DFT results

Calculations on Al substituting for Cu (next to 6 Co and 6 Cu) in Co2AgCu2 (R3m) (1 in 14) with DFT (PBEsol) (remark: doubtful) yield a net spin magnetisation per cell of 21.04 μ_B.

Calculations on a nanosheet of rhombohedral silicon monotelluride (R-3m) (3-layer slab) with r2SCAN+rVV10 yield a D(E) averaged from about 0.2 eV below to about 0.2 eV above EF of 0.103 states/eV per atom.

Calculations on orthorhombic ordered Mg₀.₄Zn₀.₆S₀.₂Se₀.₈ (Imm2) with GAM yield an electron band mass of 0.17 m_e.

With r2SCAN meta-GGA, we obtain for a neutral Li interstitial in YUO4 (I41/amd) (24-atom cell, from the pure elements) (remark: doubtful: it includes the strain energy of another functional's geometry) an E_f of -0.28 eV.

Calculations on Bi(Mn) in rhombohedral MnZn₂WO₆ (R3) (1 out of 4) with r2SCAN+rVV10 (remark: not the ground state) yield a net spin magnetisation per cell of 14 μ_B and a highest spin moment of any atom of 4.241 μ_B.

With r2SCAN meta-GGA, we obtain for Fe substituting for Sn (next to 6 Te) in ZrSnS2Te2 (P3m1) (1 in 8) (remark: doubtful: it includes the strain energy of another functional's geometry) an energy of substitution of 0.10 eV.

Calculations on K2FeRuO6 (R3m) with DFT (PBEsol) yield a magnetization M of 0.13 Bohr magnetons per atom.

In the lab, ScBiO3 (C2) shows a volume of 13.73 Å³/atom (diffraction). With r2SCAN+D3(BJ)-ATM, we obtain for orthorhombic ScBiO₃ (Pnma) a cell volume per atom of 13.0 Å^3/atom.

Calculations on a (001) thin film of Y₃Cu₂Zn₄ (thickness ≈ 8 Å, indices referred to the ordered cell, Lu substituted for the outermost Y) with DFT (PBEsol) yield an E_vac − EF of 3.75 eV.

With HSE06 hybrid DFT, we obtain for the (010) face of orthorhombic SrAu₂SnSe₄ (I222) (film 7.9 angstroms in thickness) an E_vac − E_CBM of 4.04 eV.

With DFT (PBEsol), we obtain for the (001) face of orthorhombic Zr₂ZnC (Cmcm) (film 6.8 angstroms in thickness) an E_vac − EF of 3.87 eV.

With WC, we obtain for monoclinic Zn₄SbPN₆ (Cm) an electron band mass of 0.20 m_e.

Calculations on Mo(W) in monoclinic calcium tungsten oxide (C2/c) (1 out of 4) with DFT (PBEsol) yield an energy of substitution of 0.47 eV.

With RS-DDH, we obtain for tetragonal AgLiCdSiSe₄ (I-4) a calculated energy band gap of 2.12 eV.

With r2SCAN meta-GGA, we obtain for a neutral Mo vacancy in MoMnGaC (P63mc) (32-atom cell, from the pure elements) an E_f of 1.72 eV.

Calculations on a neutral Na-on-Tl antisite in Na2LiTlCl6 (R3) (40-atom cell) with SCAN+rVV10 yield a net spin magnetisation per cell of 2 μ_B and a highest spin moment of any atom of 0.405 μ_B.

With HSE06 hybrid DFT, we obtain for the (11-20) surface of V4InAlC2 (P-6m2) (7.3 Å film) an E_vac − EF of 3.78 eV.

Calculations on Pt(Ir) (next to 12 Ir) in cubic RuIr₇ (Fm-3m) (1 out of 28) with OFR2 yield an energy of substitution of 0.22 eV.

Calculations on hexagonal InGaAlN₃ (P6₃mc) with HSE06 hybrid DFT yield a calculated maximum bandgap in the neighbourhood of the Fermi energy of 2.110 eV and a calculated energy separation between the highest filled and lowest empty states of 2.110 eV.

Calculations on the (100) surface of Sc5SnTe5 (C2/m) (12.2 Å film) with SOGGA yield a D(E) averaged from about 0.2 eV below to about 0.2 eV above EF of 0.397 states/eV per atom.

With HSE06 hybrid DFT, we obtain for monoclinic Ca₃Ga₂Ge₄ (C2/m) (remark: doubtful: it includes the strain energy of another functional's geometry) an E_form of -0.49 eV atom⁻¹.

With DFT (PBEsol), we obtain for Si(Al) (5-fold site) in tetragonal BaAl₄ (I4/mmm) (-1.5% (001) epitaxial strain, dopant fraction 1/20) an a-axis lattice constant of 4.442 Å, a lattice constant c of 11.26 Å, a ⟨dNN⟩ (dopant site, 5-fold coordination) of 2.609 Å and a relative variation of the volume per atom of -0.982 %.

Calculations on Sn(Ga) (11-fold site) in tetragonal YZnGa₅ (P4/mmm) (1 out of 20) with HSE06 hybrid DFT yield a D(E) averaged from about 0.4 eV below to about 0.4 eV above EF of 0.318 states/eV per atom.

With r2SCAN meta-GGA, we obtain for Ti(Cr) in cubic K₂LiCrF₆ (Fm-3m) (1 out of 4) an a-axis lattice constant of 7.951 Å, a ⟨dNN⟩ (dopant site, 6-fold coordination) of 1.971 Å and a relative variation of the volume per atom of 0.942 %.